Comparing methods with experiment: volume

Rb2NaZn2H5C4O14 (P21/c): calculated: DFT-r2SCAN 11.12 Å³/atom; r2SCAN+rVV10 10.84 Å³/atom | lab: 11.19 Å³/atom (diffraction)
Bi2Se3 (R-3m): calculated: DFT-PBEsol 26.48 Å³/atom; DFT (LDA) 27.19 Å³/atom; HSE06+D3 27.26 Å³/atom; GFN1-xTB (tight binding) 24.52 Å³/atom; DFT-r2SCAN 27.62 Å³/atom | lab: 28.38 Å³/atom (diffraction)
C4H10Cl4HfSe2 (P21): calculated: r2SCAN+rVV10 14.74 Å³/atom | lab: 14.99 Å³/atom (120 K, diffraction)
Cs3YF6 (I4/mmm): calculated: DFT-HSE06 26.53 Å³/atom; r2SCAN+rVV10 24.38 Å³/atom; DFT-r2SCAN 25.3 Å³/atom; AFQMC on the volume (with the RPA's size correction) 24.63 Å³/atom; r2SCAN0 25.18 Å³/atom | lab: 23.21 Å³/atom (diffraction)